DFT results

NaCl-type indium monotelluride by linear response in PBEsol => electron-phonon interaction constant λ 0.63; vs observed: electron–phonon coupling constant 0.63 (cubic rocksalt, by McMillan's formula, specific heat with McMillan formula)
ZnInAlO4 in R3m, no. 160 by r2SCAN => net spin moment 0.00 μB per atom